Computed values

Al1 In2 O6 Sc1 (Cm) was studied in hybrid DFT (HSE06), where its calculated E_gap equals 4.25 eV. the (100) As2 Ga3 Sb1 surface (Imm2) (8.3 Å film) was studied in PBE0@PBE, where its calculated E_gap equals 2.14 eV. Within DFT (PBE), HfTiO4 (Pmmm) is found to have a calculated E_gap of 1.84 eV. In experiments on HfTiO4 (orthorhombic, Pbcn), the optical gap is 3.42 eV (film, annealed, indirect allowed transition, XPS Hf:Ti 0.38:0.62, optical absorption). Within DFT (r2SCAN), Al1 As1 In1 Sb1 (P3m1) is found to have a calculated E_gap of 0.35 eV. Within HSE06@PBE, Hf2 O8 Si1 Sn1 (I-4m2) is found to have a calculated E_gap of 5.32 eV. Within hybrid DFT (HSE06), the (110) facet of sodium iodide (NaI) (Fm-3m) (11.3 Å film) is found to have a calculated E_gap of 4.17 eV. In experiments on bulk NaI (Fm-3m), the band gap is 5.9 eV (at an uncertain temperature). the (0001) Pt2 Rh1 surface (P-3m1) (13.6 Å film) was studied in DFT (PBE), where its calculated E_gap equals 0.00 eV. Within DFT (PBEsol), Na4Br3Cl (Pm-3m) is found to have a calculated E_gap of 4.25 eV. Within DFT-LDA, Ag4 O4 W1 (I4/mmm) is found to have a calculated E_gap of 0.85 eV. Within WC, the (010) B2 Co1 Ni1 surface (Amm2) (8.8 Å film) is found to have a calculated E_gap of 0.00 eV. An ultrathin sheet of Mo1 S1 Te3 W1 (Cm) (2 layers) was studied in PBE+D3(BJ), where its calculated E_gap equals 0.74 eV. Within r²SCAN+D3(BJ), an ultrathin sheet of Bi1 Sb1 Se1 Te2 (R3m) (3 layers) is found to have a calculated E_gap of 0.42 eV. Within PBE+D3(BJ), an ultrathin sheet of Bi1 S3 Sb1 (C2/m) (2 layers) is found to have a calculated E_gap of 0.81 eV. CuPt-ordered GaAlAs2 was studied in HSE06@PBE, where its calculated E_gap equals 1.61 eV. Within rev-vdW-DF2, the (001) ε-iron monosilicide surface (4.4 Å film) (remark: doubtful) is found to have a calculated E_gap of 0.00 eV. Experimentally, bulk FeSi (B20, P213) has a band gap of 0.05 eV (at low temperature, approximate). the (100) F1 Te1 Y1 surface (P4/nmm) (10.1 Å film) was studied in PBE0@PBE, where its calculated E_gap equals 2.45 eV. Within PBE0@PBE, Ba2 O9 Sn1 Sr1 Zr2 (P3m1) is found to have a calculated E_gap of 6.51 eV. Ge5 N8 Si1 (Pm) was studied in HSE06@PBE, where its calculated E_gap equals 4.03 eV. the (010) Ge1 O6 Te2 surface (P21/c) (6.9 Å film) was studied in HSE06@PBE, where its calculated E_gap equals 3.73 eV. the (100) ferroelectric orthorhombic zirconium oxide surface (10.6 Å film) was studied in HSE06@PBE (remark: doubtful: the cells may differ in a second way, such as a distortion that only some of them made, so their differences needn't come from the stated change), where its calculated E_gap equals 5.64 eV. Experiment gives bulk ZrO2 (phase not stated) a band gap of 5.8 eV (indirect). Within HSE06@PBE, the (110) facet of stishovite (silicon dioxide) (11.9 Å film) is found to have a calculated E_gap of 5.99 eV. Experimentally, bulk SiO2 (P42/mnm) has an optical gap of 8.75 eV (single crystal, 290 K, optical absorption threshold). Within DFT (r2SCAN), K1 La1 O6 Ti2 (I-42m) is found to have a calculated E_gap of 2.35 eV. Within DFT (PBE), the (11-20) Cd1 Hg1 S2 surface (R3m) (4.2 Å film) is found to have a calculated E_gap of 1.60 eV. In2GaAlP4 (Cm) was studied in hybrid DFT (HSE06), where its calculated E_gap equals 2.08 eV. In experiments on Al0.25Ga0.25In0.5P (alloy, F-43m), the band gap is 2.25 eV (disordered alloy, at direct-indirect crossover composition). Within DFT (PBE), a sheet of Co2I3Cl is found to have a calculated E_gap of 0.00 eV. Within hybrid DFT (HSE06), titania (TiO2) (P63/mmc) is found to have a calculated E_gap of 4.89 eV. In experiments on TiO2 (phase not stated), the band gap is 3.0 eV (298 K). Within DFT (PBEsol), Cu2ZnSnSTeSe2 (P1) (remark: doubtful: the gap is so narrow that the bands may be crossed or inverted) is found to have a calculated E_gap of 0.06 eV. Within PBE+D3(BJ), GaSbTe3 (R3m) is found to have a calculated E_gap of 0.00 eV. Within PBE0@PBE, the (11-20) Cd2 I1 P1 surface (P3m1) (6.5 Å film) is found to have a calculated E_gap of 2.98 eV. CsAuBr3 perovskite (I4/mmm) was studied in HSE06@PBE, where its calculated E_gap equals 1.30 eV. Experiment gives CsAuBr3 (I4/mmm) an optical gap of 1.6 eV (distorted perovskite, optical reflectivity). Within PW91, Al2 As1 Sb1 (Pmc21) is found to have a calculated E_gap of 0.90 eV. Within DFT-LDA, Al6 Co2 Ni1 Pt1 Rh2 (Imm2) is found to have a calculated E_gap of 0.00 eV.